Simulation summary

| formula | symmetry | measured | functional | electronic permittivity by r2SCAN |
|---|---|---|---|---|
| Ag2HgI4 | I-4 | - | DFT (r2SCAN) | 5.24 |
| lutetium copper tin sulfide LuCuSnS3 | Cmcm | - | DFT (r2SCAN) | 9.92 |
| potassium titanium chloride K2TiCl6 | I4/m | - | DFT (r2SCAN) | 3.32 |
| sodium gold telluride Na3AuTe2 | Ibam | - | DFT (r2SCAN) | 4.75 |
| CaMgGe | P4/nmm | - | DFT (r2SCAN) | 15.34 |
| BiCaO2I | I4mm | - | DFT (r2SCAN) | 5.12 |
| KIO3 | Cm | - | DFT (r2SCAN) | 3.27 |
| Y2O2Te | I4/mmm | - | DFT (r2SCAN) | 6.31 |
| RbTaB6O12 | R-3c | - | DFT (r2SCAN) | 2.88 |
| LuAsO4 | I41/a | - | DFT (r2SCAN) | 3.79 |
| scandium actinium oxide ScAcO3 | R-3c | - | DFT (r2SCAN) | 4.54 |
| AgAuF4 | P4/mbm | - | DFT (r2SCAN) | 4.26 |
| potassium mercury phosphide K4HgP2 | R-3m | - | DFT (r2SCAN) | 4.45 |
| Be3WN4 | Pmn21 | - | DFT (r2SCAN) | 5.86 |
| CaK2SiTe4 | I-42m | - | DFT (r2SCAN) | 5.55 |
| Zn2SbI | P-4m2 | - | DFT (r2SCAN) | 7.80 |
| wurtzite ZnO | P63mc | electronic permittivity 3.75 (wurtzite) | DFT (r2SCAN) | 4.39 |
| cesium magnesium fluoride CsMgF3 | Pm-3m | - | DFT (r2SCAN) | 2.37 |
| GeS | P213 | GeS (Pnma): electronic permittivity 14.8 (along c) | DFT (r2SCAN) | 9.43 |
| cadmium gallium aluminum telluride CdGaAlTe4 | I-4 | - | DFT (r2SCAN) | 8.00 |
| silver aluminum sulfide AgAlS2 | P-4m2 | - | DFT (r2SCAN) | 5.26 |
| calcium lanthanum telluride CaLa2Te4 | I-42d | - | DFT (r2SCAN) | 9.64 |
| defect chalcopyrite Ga2HgTe4 | - | - | DFT (r2SCAN) | 10.03 |
| defect chalcopyrite Ga2CdTe4 | I-4 | - | DFT (r2SCAN) | 8.70 |
| cristobalite-type BPO4 | - | electronic permittivity 2.7 (tetragonal I-4, single crystal, in the basal plane, 300 K, FTIR reflectivity) | DFT (r2SCAN) | 2.53 |
| Cs3SbO3 | P213 | - | DFT (r2SCAN) | 3.18 |
| spinel Rh2CdO4 | - | - | DFT (r2SCAN) | 7.52 |
| Zn2NH2F3 | Pnma | - | DFT (r2SCAN) | 2.40 |
| Mg2CdAs2 | P3m1 | - | DFT (r2SCAN) | 11.34 |
| TlAsTe2 | P2/c | - | DFT (r2SCAN) | 25.24 |
| CdZnS4C4N4 | P-1 | - | DFT (r2SCAN) | 3.46 |
| lithium thallium yttrium fluoride LiTl2YF6 | Fm-3m | - | DFT (r2SCAN) | 2.91 |